Calculated properties

| formula | symmetry | system | method | remark | top optical phonon [cm⁻¹] | observed |
|---|---|---|---|---|---|---|
| monoclinic F6 Lu1 Sc1 | P2/m | constrained to the YLuF₆ lattice | PBEsol | without LO-TO splitting | 465 | - |
| tetragonal copper monoxide | P4₂/mmc | under uniaxial strain of +1.2% in the [001] direction | CHGNet 0.3.0 (machine-learned potential) | without LO-TO splitting | 414 | unstrained CuO (monoclinic tenorite, C2/c): highest zone-centre phonon 633.5 cm⁻¹ (powder, in situ Raman) |